{"compound": "Sc-Pd-Ni-Cu compound Sc4PdNi2Cu", "space_group": "R-3m", "method": "DFT-PBEsol", "cell volume per atom [Å³/atom]": 16}
{"compound": "hafnium zirconium tantalum nitride (Hf2ZrTaN4)", "space_group": "P3m1", "method": "DFT-PBEsol", "B_0 [GPa]": 294}
{"compound": "La-Rh-Pt compound La2Rh3Pt", "space_group": "R-3m", "method": "DFT-r2SCAN", "density ρ [g/cm³]": 11.41, "average nearest-neighbor distance ⟨d_NN⟩ [Å]": 2.866, "a [Å]": 5.460, "c lattice constant [Å]": 13.22, "Pt-site bond length averaged over the 6 nearest neighbours [Å]": 2.709}
{"compound": "VSe", "space_group": "P63/mmc", "system": "-0.8% biaxial strain in the (0001) plane", "method": "LDA+SOC", "remark": "not the ground state", "net magnetic moment μ [μB per atom]": 1.1}
{"compound": "Rh-Pt-Co-Al compound Rh2PtCoAl4", "space_group": "R-3m", "method": "PET-OMat-S (machine-learned potential)", "cell volume per atom [Å³/atom]": 13}
{"compound": "Mn2B", "space_group": "I4/mcm", "method": "rSCAN", "N(E) within ~0.2 eV of E_F [states/eV per atom]": 0.787}
{"compound": "InAl2NAs2", "space_group": "Imm2", "system": "-1.5% biaxial strain in the (100) plane", "method": "r2SCAN+SOC", "cell volume per atom [Å³/atom]": 19}
{"compound": "CaZnSi2N4", "space_group": "I-4", "method": "WC", "m_e* [m₀]": 0.35}
{"compound": "ordered In0.75Ga0.25P0.5As0.5", "space_group": "Amm2", "system": "under +2.25% shear between [100] and [010]", "method": "TPSS", "remark": "doubtful: the gap is so narrow that the bands may be crossed or inverted", "computed minimum vertical band gap [eV]": 0.139}
{"compound": "Zn2Ni3In", "space_group": "R-3m", "method": "DFT-HSE06", "computed band gap [eV]": 0.0}
{"compound": "SiBr2Cl", "space_group": "C2/m", "system": "at 2 GPa", "method": "r2SCAN+D3(BJ)", "cell volume per atom [Å³/atom]": 28}
{"compound": "zinc-blende GaN", "space_group": "F-43m", "system": "+1% biaxial strain in the (110) plane", "method": "GFN1-xTB (tight binding)", "cell volume per atom [Å³/atom]": 13, "measured": "unstrained GaN (P63mc): volume = 11.52 Å³/atom (diffraction)"}
{"compound": "Ni-Au-Ag compound Ni2AuAg", "space_group": "Fm-3m", "system": "cell parameters taken from Ni2AuSn", "method": "DFT-HSE06", "computed band gap [eV]": 0.0}
{"compound": "Cd2PbSe2S2", "space_group": "Fmm2", "method": "DFT-PBEsol", "elastic Debye temperature θ_D [K]": 161.8}
{"compound": "hexagonal cadmium telluride", "system": "uniaxial strain ε = +0.5% along [0001]", "method": "DFT-r2SCAN", "cell volume per atom [Å³/atom]": 35, "measured": "unstrained CdTe (F-43m): volume = 34.01 Å³/atom (diffraction)"}
{"compound": "Sc-Pt-Ni-Zn compound ScPtNiZn", "space_group": "I-4m2", "method": "WC", "N(E) within ~0.2 eV of E_F [states/eV per atom]": 0.402, "average Fermi velocity [10⁵ m/s]": 5.265}
{"compound": "Ti-Nb-Co compound TiNbCo10", "space_group": "C2/m", "method": "SevenNet-0 (machine-learned potential)", "B_0 [GPa]": 179}
{"compound": "ordered Ga0.5Al0.5N", "space_group": "P-4m2", "system": "at 10 GPa", "method": "SG4", "cell volume per atom [Å³/atom]": 10}
{"compound": "cesium tin zinc telluride (Cs2SnZn2Te4)", "space_group": "C2/m", "method": "DFT-HSE06", "formation enthalpy [eV per atom]": -0.8}
{"compound": "La-Ni-In compound LaNi2In", "space_group": "R-3m", "method": "vdW-DF-C09", "formation enthalpy [eV per atom]": -0.3}
{"compound": "Cs2KRbPt2C4", "space_group": "Cm", "method": "DFT-PBEsol", "formation enthalpy [eV per atom]": 0.0}
{"compound": "Zr2GaAl3", "space_group": "R-3m", "method": "DFT-PBEsol", "remark": "without LO-TO splitting", "highest-frequency Γ mode without LO–TO splitting [cm^-1]": 467}
{"compound": "AgNCO", "space_group": "Cmcm", "system": "-0.8% biaxial strain in the (010) plane", "method": "r2SCAN+D3(BJ)", "longest N–neighbour distance in the first coordination sphere [Å]": 1.230}
{"compound": "ordered MgS0.5Se0.5", "space_group": "I-42d", "method": "DFT-PBEsol", "remark": "without LO-TO splitting", "highest-frequency Γ mode without LO–TO splitting [cm^-1]": 331}
{"compound": "NbCuNi6", "space_group": "Cmmm", "system": "-2% biaxial strain in the (001) plane", "method": "r2SCAN+SOC", "cell volume per atom [Å³/atom]": 11}
{"compound": "Sr-Ni-Zn-Ga compound SrNiZnGa", "space_group": "R3m", "method": "RPA@r2SCAN", "formation enthalpy [eV per atom]": -0.3}
{"compound": "ordered Si0.25Ge0.75C", "space_group": "Pm", "method": "AM05", "remark": "doubtful: it includes the strain energy of another functional's geometry", "excess enthalpy over a mechanical mixture of Ama2 SiC and Ama2 GeC [meV atom⁻¹]": 26.2}
{"compound": "Sr2N2Cl", "space_group": "C2/c", "system": "biaxially strained by -2% in the (001) plane", "method": "HISS", "N(E) within ~0.2 eV of E_F [states/eV per atom]": 0.110, "strain energy [meV atom⁻¹]": 4.755, "avg. in-plane stress (+ = tension) [GPa]": -2.151}
{"compound": "Hg2Te2Se3S", "space_group": "Cm", "system": "+1.5% biaxial strain in the (001) plane, other dimensions held", "method": "CAM-B3LYP+SOC", "computed band gap [eV]": 3.4}
{"compound": "NiAl (nickel monoaluminide)", "space_group": "P6/mmm", "method": "r2SCAN-L", "N(E) within ~0.2 eV of E_F [states/eV per atom]": 0.377}
{"compound": "HfSiO4", "space_group": "I41/amd", "system": "+0.5% uniaxial strain along [001]", "method": "DFT-r2SCAN", "cell volume per atom [Å³/atom]": 11, "measured": "unstrained HfSiO4 (I41/amd): volume = 10.73 Å³/atom (diffraction)"}
{"compound": "RuAl (ruthenium aluminide)", "space_group": "Pmmn", "method": "SOGGA", "cell volume per atom [Å³/atom]": 14, "measured": "RuAl (Pm-3m): volume = 13.39 Å³/atom (diffraction)"}